Simulation summary

AlPdY [P31m], neutral vacancy on the Pd sublattice (next to 3 Al and 6 Y), 27-atom supercell by DFT-PBE -> near-Fermi-level density of states (DOS, window half-width ≈ 0.4 eV) 0.691 states/eV per atom
GaIn2Sb3 [I-4m2] by MACE-MPA-0 (machine-learned potential) -> formation energy from the elements -0.13 eV atom⁻¹
C2PdRb2(11-20) surface [P-3m1], film thickness 10.7 Å by HSE06@PBE -> electron affinity 1.18 eV
Si2Sn(110) surface [I4/mmm], film thickness 4.7 Å by DFT-PBEsol (remark: doubtful: the k-mesh, or the interpolation on it, may be too coarse) -> near-Fermi-level density of states (DOS, window half-width ≈ 0.2 eV) 0.530 states/eV per atom
rock-salt indium(III) arsenide(001) surface, film thickness 17.3 Å by MACE-MPA-0 (machine-learned potential) -> surface energy 0.26 J/m2; vs observed: InAs (F-43m): surface energy = 0.43 J/m² (single crystal, (110) face, indentation)
GeHfO8Sn2 [Cmm2], neutral vacancy on the O sublattice (site 1 of 4), 24-atom supercell by DFT (LDA) -> average outward displacement of the defect's nearest neighbors -0.146 Å, largest host-atom relaxation distance 0.608 Å
ordered Sr0.5Ca0.5Br2 [R-3m] by DFT-PBE -> calculated min. direct gap 4.154 eV
NiCo2SiGe [P3m1], (11-20) surface, 5.7 Å film by rSCAN (remark: doubtful: it includes the strain energy of another functional's geometry) -> surface energy 1.88 J/m2
Hf5N6Ti [P-3m1], Ta incorporated on the Hf sublattice (site 2 of 3), 1-in-20 replacement by DFT-PBE (remark: doubtful) -> ΔE_sub 1.54 eV
AlGaO6Sc2 [R3] by MACE-MPA-0+D3(BJ) (machine-learned potential) -> single-crystal elastic constant C44 86.10 GPa, highest Gamma-point phonon wavenumber of the calculated cell 708.1 cm^-1, Poisson's ratio (Voigt–Reuss–Hill average) 0.295, longitudinal wave speed cL in a polycrystal 8.306 km/s, polycrystalline shear wave velocity 4.476 km/s, ΘD (elastic) 682.0 K
B2 AlIr [Pm-3m] by DFT-PBE (remark: doubtful) -> near-Fermi-level density of states (DOS, window half-width ≈ 0.4 eV) 0.265 states/eV per atom
Al2GaInO6 [Cm] by SCAN (remark: doubtful: it includes the strain energy of another functional's geometry) -> energy relative to the composition-weighted average of GaAlO3 and InAlO3 in their Cm forms -30.65 meV atom⁻¹
GeSi3O8 [C2], neutral O interstitial, 24-atom cell, from the pure elements by DFT-PBE (remark: doubtful: it includes the strain energy of another functional's geometry) -> E_f 1.86 eV
half-Heusler PtSbSc, neutral vacancy on the Sc sublattice, relative to the pure elements, supercell of 24 atoms by revPBE (remark: doubtful: it includes the strain energy of another functional's geometry) -> E_f 3.53 eV
boron nitride (BN), Se incorporated on the N sublattice in a sheet, 1-in-16 replacement by DFT-HSE06 (remark: doubtful) -> ionization potential (IP) 3.39 eV
GeHfO8TiZr [I-4] by DFT-r2SCAN -> single-crystal elastic constant C33 331.6 GPa, single-crystal elastic constant C44 42.61 GPa, highest Gamma-point phonon wavenumber of the calculated cell 792.8 cm^-1, energy relative to the composition-weighted average of HfZrGe2O8 and HfZrTi2O8 in their I-4 forms -8.337 meV atom⁻¹, Poisson's ratio (Voigt–Reuss–Hill average) 0.385, longitudinal wave speed cL in a polycrystal 6.652 km/s
Ge2O6Sn [C2] by SevenNet-0 (machine-learned potential) -> ΘD (elastic) 261.2 K
ordered Li2S0.5Se0.5 [R-3m] by PBE+D4 -> single-crystal elastic constant C13 17.60 GPa, single-crystal elastic constant C33 79.31 GPa, single-crystal elastic constant C44 30.64 GPa, Poisson's ratio (Voigt–Reuss–Hill average) 0.185, longitudinal wave speed cL in a polycrystal 5.809 km/s, polycrystalline shear wave velocity 3.612 km/s
Nb2NiS5 [Cmcm] by PBE+D3(BJ) -> V/N 18.7 Å³ per atom
Ti2ZnSn [Pmmm], (110) surface, 9.5 Å film by DFT-PBEsol -> avg. NN distance rNN 2.774 Å, film thickness (nucleus to nucleus) 7.901 Å, smallest interatomic separation 2.735 Å
Sb2Zn [Pa-3] by PET-OMat-S (machine-learned potential) -> formation energy from the elements 0.13 eV atom⁻¹
rock-salt cadmium(II) oxide, neutral vacancy on the Cd sublattice, 32-atom simulation cell, O-rich chemical potentials by DFT-r2SCAN -> E_f 2.07 eV
4H-gallium(II) selenide, nanosheet, number of layers: 1 by HSE06@PBE -> calculated min. direct gap 2.954 eV; vs observed: GaSe (P63mc): band gap = 3.5 eV (film, 1 layer, 77 K, scanning tunnelling spectroscopy)
ZrSSe [P3m1], neutral S vacancy, 27-atom cell by r2SCAN+D3(BJ) (remark: doubtful) -> net spin magnetic moment per cell 0.380 μ_B, largest local magnetic moment (spin contribution) 0.042 μ_B